L12 Fe3Ga (space group Pm-3m), +2% biaxial strain in the (001) plane by vdW-DF2 (remark: without LO-TO splitting) -> highest phonon wavenumber at q = 0 (without LO–TO splitting) 261 cm^-1
In3Ga4Sb7 (space group R3m) by r2SCAN (remark: without LO-TO splitting) -> highest phonon wavenumber at q = 0 (without LO–TO splitting) 215 cm^-1
Tl2Ga2S3Te (space group P3m1), at 1.5 GPa by MACE-MPA-0+D3(BJ) (machine-learned potential) (remark: without LO-TO splitting) -> highest phonon wavenumber at q = 0 (without LO–TO splitting) 280 cm^-1
Sb2Se2Te (space group R3m) by LDA (remark: without LO-TO splitting) -> highest phonon wavenumber at q = 0 (without LO–TO splitting) 190 cm^-1
MgWRu2 (space group P4/mmm) by PBEsol (remark: without LO-TO splitting) -> highest phonon wavenumber at q = 0 (without LO–TO splitting) 334 cm^-1
Pd3Ag (space group Pm-3m), -2.25% biaxial strain in the (001) plane by HSE06 (remark: without LO-TO splitting) -> highest phonon wavenumber at q = 0 (without LO–TO splitting) 219 cm^-1
Rh5Cu (space group P4/mmm), at 4 GPa by MACE-MPA-0 (machine-learned potential) (remark: without LO-TO splitting) -> highest phonon wavenumber at q = 0 (without LO–TO splitting) 231 cm^-1
ordered CuIn0.5Ga0.5 (space group P4/mmm), on the lattice of Ir2InGa by optPBE-vdW (remark: without LO-TO splitting) -> highest phonon wavenumber at q = 0 (without LO–TO splitting) 156 cm^-1
Ca3Pd2Au (space group P4/mmm) by MACE-MPA-0 (machine-learned potential) (remark: without LO-TO splitting) -> highest phonon wavenumber at q = 0 (without LO–TO splitting) 191 cm^-1
Ce2Ru2Zn (space group Immm), on the lattice of La2Ru2Zn by MACE-MPA-0 (machine-learned potential) (remark: without LO-TO splitting) -> highest phonon wavenumber at q = 0 (without LO–TO splitting) 219 cm^-1
hexagonal VB2, +1.5% uniaxial strain along [0001] by HSE06 (remark: without LO-TO splitting) -> highest phonon wavenumber at q = 0 (without LO–TO splitting) 959 cm^-1
AuGaTe2 (space group I-42d), +2.4% uniaxial strain along [110] by r2SCAN (remark: without LO-TO splitting) -> highest phonon wavenumber at q = 0 (without LO–TO splitting) 195 cm^-1
LaPtGa (space group P63/mmc) by PBEsol (remark: without LO-TO splitting) -> highest phonon wavenumber at q = 0 (without LO–TO splitting) 196 cm^-1
La2S2Te (space group Immm) by PBEsol (remark: without LO-TO splitting) -> highest phonon wavenumber at q = 0 (without LO–TO splitting) 263 cm^-1
La6InAgZn4 (space group I4/mmm), +2.4% uniaxial strain along [001], other dimensions held by PBEsol (remark: without LO-TO splitting) -> highest phonon wavenumber at q = 0 (without LO–TO splitting) 131 cm^-1
Bi4Se3O4 (space group Amm2) by HSE06 (remark: without LO-TO splitting) -> highest phonon wavenumber at q = 0 (without LO–TO splitting) 430 cm^-1
BaO (space group P63/mmc) by PBEsol (remark: without LO-TO splitting) -> highest phonon wavenumber at q = 0 (without LO–TO splitting) 253 cm^-1; vs lab value: BaO (Fm-3m): highest zone-centre phonon 146 cm⁻¹ (infrared TO mode)
In2Al2P3As (space group R3m), +3% biaxial strain in the (0001) plane by PET-OMAD-S (machine-learned potential) (remark: without LO-TO splitting) -> highest phonon wavenumber at q = 0 (without LO–TO splitting) 423 cm^-1
Cu2CdSiS4 (space group I-42m) by PBEsol (remark: without LO-TO splitting) -> highest phonon wavenumber at q = 0 (without LO–TO splitting) 501 cm^-1
Fr2MnI2Cl4 (space group I4/mmm) by r2SCAN (remark: without LO-TO splitting) -> highest phonon wavenumber at q = 0 (without LO–TO splitting) 341 cm^-1
Ga3AlP3Sb (space group R3m), on the lattice of Ga3AlAs3Sb by r2SCAN (remark: without LO-TO splitting) -> highest phonon wavenumber at q = 0 (without LO–TO splitting) 363 cm^-1
gamma'-MoC (space group P63/mmc) by PBEsol (remark: without LO-TO splitting) -> highest phonon wavenumber at q = 0 (without LO–TO splitting) 713 cm^-1
Ba2Y2LiAg3 (space group I4mm) by MACE-MPA-0 (machine-learned potential) (remark: without LO-TO splitting) -> highest phonon wavenumber at q = 0 (without LO–TO splitting) 279 cm^-1
MnAl2 (space group P4/mmm) by LDA (remark: without LO-TO splitting) -> highest phonon wavenumber at q = 0 (without LO–TO splitting) 408 cm^-1
ilmenite-type MgGeO3 (space group R-3), -1.5% biaxial strain in the (10-10) plane by rigid-ion Morse (force field) (remark: without LO-TO splitting) -> highest phonon wavenumber at q = 0 (without LO–TO splitting) 884 cm^-1; vs lab value: unstrained MgGeO3 (R-3): highest zone-centre phonon 722 cm⁻¹ (powder, Raman and infrared spectroscopy)
Ti2PtAu (space group P4/mmm) by MACE-MPA-0 (machine-learned potential) (remark: without LO-TO splitting) -> highest phonon wavenumber at q = 0 (without LO–TO splitting) 232 cm^-1
InGa2P3 (space group I-4m2) by PBEsol (remark: without LO-TO splitting) -> highest phonon wavenumber at q = 0 (without LO–TO splitting) 357 cm^-1
MnRuNiAl (space group F-43m), +2.25% uniaxial strain along [001], other dimensions held by PBEsol (remark: without LO-TO splitting) -> highest phonon wavenumber at q = 0 (without LO–TO splitting) 318 cm^-1
ThSe2Cl2 (space group C2/m), -1.5% biaxial strain in the (001) plane by r2SCAN+D3(BJ) (remark: without LO-TO splitting) -> highest phonon wavenumber at q = 0 (without LO–TO splitting) 294 cm^-1
MnAl (space group Pm-3m), +0.8% biaxial strain in the (110) plane by r2SCAN (remark: without LO-TO splitting) -> highest phonon wavenumber at q = 0 (without LO–TO splitting) 309 cm^-1
ordered In0.5Ga0.5Se (space group P3m1), at 2 GPa by r2SCAN+D3(BJ) (remark: without LO-TO splitting) -> highest phonon wavenumber at q = 0 (without LO–TO splitting) 279 cm^-1
Zr2Zn (space group I4/mmm) by PBEsol (remark: without LO-TO splitting) -> highest phonon wavenumber at q = 0 (without LO–TO splitting) 197 cm^-1